Calculated properties

formula  space group  system  functional  remark  volume per atom [A^3/atom]  measured
orthorhombic PdSe2  -  -  rVV10  -  21.2  volume 21.20 Å³/atom (diffraction)
Sn3Si5  Pm  -  PET-OMAD-S (machine-learned potential)  -  24.9  -
orthorhombic BaSrCu2O4  Amm2, No. 38  +0.8% strain applied along the [100] axis  PBE  -  16.1  -
orthorhombic Hf3SnO8  Amm2, No. 38  -0.75% strain applied along the [001] axis  PET-OMat-S (machine-learned potential)  -  11.4  -
NiAs-type CrSb  -  7.5 GPa  SevenNet-l3i5 (machine-learned potential)  -  19.0  CrSb (P63/mmc) at ambient pressure: volume 19.88 Å³/atom (diffraction)
orthorhombic Sr2SeCl2  Ibam, No. 72  -  PET-MAD-S 1.6+D3(BJ) (machine-learned potential)  -  34.4  -
orthorhombic YTaO4  Cmc2_1, No. 36  10 GPa  SevenNet-0 (machine-learned potential)  -  12.4  YTaO4 (P2/c) at ambient pressure: volume 12.21 Å³/atom (diffraction)
MgZnO2  P3m1  -1.5% uniaxial strain along [11-20]  PBEsol  -  11.8  -
D022 VAl3  -  +3.6% (001) biaxial strain  r2SCAN  -  15.3  -
orthorhombic MnS2  Pnnm, No. 58  +1.5% (001) biaxial strain  PBE  -  14.5  unstrained MnS2 (Pa-3): volume 18.76 Å³/atom (diffraction)
monoclinic Ba5CoPb3O12  Cm, No. 8  -  PBE+U  -  17.8  -
monoclinic IrNi3Ge2Si2  Pm, No. 6  +2% (001) biaxial strain  PBE  -  13.9  -
tetragonal Zn3P2  -  -3% strain applied along the [110] axis  PBE  -  18.7  unstrained Zn3P2 (P42/nmc): volume 18.59 Å³/atom (diffraction)
rhombohedral GaAlSe3  R-3c, No. 167  -  MACE-MPA-0 (machine-learned potential)  -  22.7  -
orthorhombic Fe4STe3  Pmm2, No. 25  -1% (100) biaxial strain  BLYP  doubtful: it relaxed to a cell whose proportions differ from the given one's by over 8%  24.9  -
CsCl-type CsAu  Pm-3m  -  r2SCAN  -  39.2  volume 38.60 Å³/atom (293 K, diffraction)